{"formula": "MoW3Te8", "sg": "Pm", "case": "+0.75% uniaxial deformation along [001]", "xc": "PBE+D3(BJ)", "a [Å]": 6.275, "b-axis length [Å]": 3.482, "c-axis length [Å]": 13.57, "density [g/cc]": 9.341, "average nearest-neighbor distance [Å]": 2.743, "minimum first-shell coordination distance d_min of Te [Å]": 2.707}
{"formula": "Sn4KP3O12", "sg": "R3c", "case": "+1.2% isotropic strain within the (0001) plane", "xc": "GGA-PBE", "a [Å]": 10.22, "c-axis length [Å]": 25.09, "density [g/cc]": 3.510, "average nearest-neighbor distance [Å]": 1.738, "minimum first-shell coordination distance d_min of O [Å]": 1.553, "largest O–ligand distance in the first coordination shell [Å]": 1.560, "expt.": "unstrained Sn4KP3O12 (R3c): density 3.999 g/cm³ (X-ray density, X-ray diffraction); unstrained Sn4KP3O12 (R3c): a = 9.734, c = 24.475 Å (293 K, diffraction)"}
{"formula": "SiGeO4", "sg": "Cmmm", "xc": "GGA-PBE", "a [Å]": 6.110, "b-axis length [Å]": 6.182, "c-axis length [Å]": 2.791, "density [g/cc]": 5.188, "average nearest-neighbor distance [Å]": 1.820}
{"formula": "Sn2CuAg5", "sg": "Pmm2", "case": "-1% isotropic strain within the (010) plane", "xc": "GGA-PBE", "a [Å]": 4.768, "b-axis length [Å]": 6.017, "c-axis length [Å]": 5.163, "density [g/cc]": 9.421, "average nearest-neighbor distance [Å]": 2.921, "minimum first-shell coordination distance d_min of Cu [Å]": 2.903}
{"formula": "Al2InGaO6", "sg": "R3", "case": "+1.6% uniaxial strain along [11-20]", "xc": "GGA-PBEsol", "a [Å]": 5.021, "c-axis length [Å]": 13.30, "density [g/cc]": 5.681, "average nearest-neighbor distance [Å]": 1.913, "minimum first-shell coordination distance d_min of In [Å]": 2.074, "largest In–ligand distance in the first coordination shell [Å]": 2.308}
{"formula": "Al6GaN7", "sg": "R3m", "xc": "GGA-PBEsol", "a [Å]": 3.108, "c-axis length [Å]": 53.28, "density [g/cc]": 3.685, "average nearest-neighbor distance [Å]": 1.897, "minimum first-shell coordination distance d_min of Al [Å]": 1.886, "largest Al–ligand distance in the first coordination shell [Å]": 1.901}
{"formula": "In4AlGa3P6As2", "sg": "Pm", "case": "-2.4% biaxial strain in the (001) plane", "xc": "GGA-PBE", "a [Å]": 6.908, "b-axis length [Å]": 3.991, "c-axis length [Å]": 13.80, "density [g/cc]": 4.566, "average nearest-neighbor distance [Å]": 2.448, "minimum first-shell coordination distance d_min of Ga [Å]": 2.377}
{"formula": "Pb2SbNbO6", "sg": "Amm2", "case": "+2% isotropic strain within the (010) plane", "xc": "GGA-PBE", "a [Å]": 8.159, "b-axis length [Å]": 6.172, "c-axis length [Å]": 7.906, "density [g/cc]": 6.048, "average nearest-neighbor distance [Å]": 2.001, "minimum first-shell coordination distance d_min of O [Å]": 1.826}
{"formula": "Hf2SrBaO6", "sg": "P4/mmm", "xc": "GGA-PBEsol", "a [Å]": 4.125, "c-axis length [Å]": 8.249, "density [g/cc]": 8.020, "average nearest-neighbor distance [Å]": 2.224, "minimum first-shell coordination distance d_min of O [Å]": 2.035, "largest O–ligand distance in the first coordination shell [Å]": 2.089}
{"formula": "Fe3CoB4", "sg": "Pm", "case": "-1.2% isotropic strain within the (010) plane", "xc": "GGA-PBE", "a [Å]": 3.923, "b-axis length [Å]": 3.008, "c-axis length [Å]": 5.304, "density [g/cc]": 7.157, "average nearest-neighbor distance [Å]": 1.954, "minimum first-shell coordination distance d_min of B [Å]": 1.809}
{"formula": "NiPbK2As2", "sg": "Cmce", "xc": "GGA-PBE", "a [Å]": 13.23, "b-axis length [Å]": 14.95, "c-axis length [Å]": 6.908}
{"formula": "Ga3AlO6", "sg": "Cm", "xc": "GGA-PBE", "a [Å]": 12.31, "b-axis length [Å]": 3.040, "c-axis length [Å]": 5.839, "density [g/cc]": 5.204, "average nearest-neighbor distance [Å]": 1.878, "β (conventional cell) [deg]": 104.0}
{"formula": "TiB", "sg": "Pnma", "case": "+2% isotropic strain within the (100) plane", "xc": "GGA-PBE", "a [Å]": 6.057, "b-axis length [Å]": 3.113, "c-axis length [Å]": 4.659, "density [g/cc]": 4.436, "average nearest-neighbor distance [Å]": 2.099, "minimum first-shell coordination distance d_min of Ti [Å]": 2.366, "expt.": "TiB (Pnma): a = 6.14, c = 4.57 Å (polycrystal, Debye-Scherrer X-ray powder diffraction, on the paper's own axes); unstrained TiB (Pnma): density 4.57 g/cm³"}
{"formula": "Ge5SiN8", "sg": "I-4", "xc": "GGA-PBEsol", "a [Å]": 6.770, "c-axis length [Å]": 6.712, "density [g/cc]": 5.434, "average nearest-neighbor distance [Å]": 1.806}
{"formula": "NiPd3Ge4", "sg": "Pm", "case": "external pressure of 5 GPa", "xc": "GGA-PBEsol", "a [Å]": 5.572, "b-axis length [Å]": 3.504, "c-axis length [Å]": 6.029, "density [g/cc]": 9.429, "average nearest-neighbor distance [Å]": 2.418, "minimum first-shell coordination distance d_min of Ge [Å]": 2.388}
{"formula": "GeSi3", "sg": "R3m", "xc": "GGA-PBEsol", "a [Å]": 3.888, "c-axis length [Å]": 19.04, "density [g/cc]": 3.136, "average nearest-neighbor distance [Å]": 2.366, "minimum first-shell coordination distance d_min of Si [Å]": 2.352, "largest Si–ligand distance in the first coordination shell [Å]": 2.409}